According to DFT-r2SCAN, Mo2B3 (space group P63/mmc) has a calculated electronic band gap of 0.00 eV. According to DFT-r2SCAN, SrBeSi (space group P-6m2) has a calculated electronic band gap of 0.00 eV. At the GW (G0W0 from r²SCAN) level, Li3Mg4TaO8 (space group Cm) shows a calculated electronic band gap of 5.96 eV. At the DFT-HSE06 level, aluminum vanadate (AlVO4) (space group Pc) shows a calculated electronic band gap of 1.84 eV. At the DFT-r2SCAN level, BaPt3P (space group P4/nmm) shows a calculated electronic band gap of 0.00 eV. At the r²SCAN+rVV10 level, cubic cesium zirconium iodide shows a calculated electronic band gap of 2.01 eV. According to DFT-HSE06, ordered BaSe0.5S0.5 (space group R-3m) has a calculated electronic band gap of 2.91 eV. According to DFT-HSE06, Li2Cd2AlP3 (space group Imm2) has a calculated electronic band gap of 2.01 eV. At the DFT-r2SCAN level, huntite (CaMg3(CO3)4) shows a calculated electronic band gap of 5.69 eV. At the DFT-HSE06 level, La4PtO5 (space group P-3m1) shows a calculated electronic band gap of 2.27 eV. According to DD-RSH-CAM with spin-orbit coupling, Ga2GeSe2 (space group P3m1) has a calculated electronic band gap of 1.22 eV. At the DFT-HSE06 level, Y4SiCl6 (space group Pbam) shows a calculated electronic band gap of 0.00 eV. At the DFT-r2SCAN level, CsTlH (space group R-3m) shows a calculated electronic band gap of 0.00 eV. At the DFT-r2SCAN level, Ca2MgPN (space group Ima2) shows a calculated electronic band gap of 1.68 eV. At the DFT-HSE06 level, AlGeTe (space group R-3m) shows a calculated electronic band gap of 1.25 eV. At the DFT-HSE06 level, CrP2H (space group R-3m) shows a calculated electronic band gap of 0.88 eV. According to DFT-PBEsol, CaAlSiH (space group P4/nmm) has a calculated electronic band gap of 0.00 eV. According to DFT-HSE06, Mn2ThSe4 (space group I422) has a calculated electronic band gap of 1.54 eV. At the DFT-HSE06 level, BaMgSbH (space group P4/nmm) shows a calculated electronic band gap of 1.45 eV. At the DFT-HSE06 level, SrBi2O3(TeO3) (space group Cmc21) shows a calculated electronic band gap of 3.68 eV. At the DFT-HSE06 level, nitrosyl fluoride (NOF) (space group P212121) shows a calculated electronic band gap of 5.00 eV. According to DD-r²SCANH with spin-orbit coupling, Sr4N2HCl (space group R-3m) has a calculated electronic band gap of 3.53 eV. At the r²SCAN+U level, MnAs2O6 (space group P-31m) shows a calculated electronic band gap of 2.77 eV. At the DFT-HSE06 level, Na4ZnPCl3 (space group P-3m1) shows a calculated electronic band gap of 2.33 eV. At the DFT-HSE06 level, Hg8Sb3O4F15 (space group P-1) shows a calculated electronic band gap of 2.53 eV. According to DFT-HSE06, Pb4MgIn2O8 (space group P-1) has a calculated electronic band gap of 2.65 eV. According to r²SCAN+rVV10, Rb2I6BrCl (space group P1) has a calculated electronic band gap of 1.84 eV. At the DFT-HSE06 level, BaTi2SnO6 (space group R3m) shows a calculated electronic band gap of 2.66 eV. At the r²SCAN+rVV10 level, mercury(II) bromide iodide (HgIBr) (space group Cc) shows a calculated electronic band gap of 1.62 eV. Experimentally, HgIBr (alloy, Cmc21) has a band gap of 2.7 eV (approximate absorption edge from UV-vis diffuse reflectance). According to DFT-PBEsol, KCO2(NO3) (space group Amm2) has a calculated electronic band gap of 3.24 eV. At the DFT-r2SCAN level, HfMoZn (space group Imma) shows a calculated electronic band gap of 0.00 eV. At the DFT-r2SCAN level, Sr2GeTe (space group Cmcm) shows a calculated electronic band gap of 0.00 eV.